* PdIn2F5 in P4/mmm, +2% biaxial strain in the (001) plane: PBEsol optical constant n at 193 nm 1.222, extinction coefficient at 193 nm 1.522
* SnPt4S4Se6 in P3m1, #156: r2SCAN+D3(BJ) average volume per atom 21.0 Å³/atom
* La2SiO5 in C2/c, #15, +1.5% biaxial strain in the (001) plane: r2SCAN CBM effective mass 0.78 m0
* SnGe4Si7 in Cm, #8: PET-OMat-S (machine-learned potential) Debye temperature from elastic wave velocities 425.3 K
* S in P3221, +1% uniaxial strain along [0001]: r2SCAN+D3(BJ) average volume per atom 24.0 Å³/atom; vs observed: unstrained S (Fddd): volume = 25.76 Å³/atom (298 K, diffraction)
* Mg4Zn3O7 in R3m, #160, -4.5% biaxial strain in the (11-20) plane: r2SCAN CBM effective mass 0.39 m0
* Rh3Pt5 in I-4m2, #119: BEEF-vdW density of states within about 0.2 eV of the Fermi energy 1.972 states/eV per atom
* FePt2Zn in P4/mmm, #123, +2.4% biaxial strain in the (001) plane: PBEsol density of states within about 0.2 eV of the Fermi energy 0.467 states/eV per atom, ⟨vF⟩ 5.342 10⁵ m/s, spin polarization around the Fermi energy -46.91 %, maximum spin magnetic moment on a single atom 3.003 μB, orbital magnetic moment μL of the most magnetic species 0.058 μB, strain energy 12.29 meV/atom
* GeSb4Se7 in P-3m1: BEEF-vdW arithmetic mean of the Voigt and Reuss shear moduli 12.31 GPa, Young's modulus E in the Hill approximation 30.01 GPa, C11 72.73 GPa, C12 18.67 GPa, C13 6.43 GPa
* Pb4ZnSe4Te in P3m1, #156: HSE06 calculated bandgap energy 1.37 eV
* ZnCdGe2P3As in P1: HSE06 optical absorption threshold at 10 per micron 2.385 eV, reflectivity at 589 nm 34.68 %, optical constant n at 589 nm 3.856, extinction coefficient at 589 nm 0.185, optical constant n at 193 nm 1.862, extinction coefficient at 193 nm 2.725
* Ta2Ag9Ni in P4/mmm: r2SCAN (remark: doubtful) maximum spin magnetic moment on a single atom 1.397 μB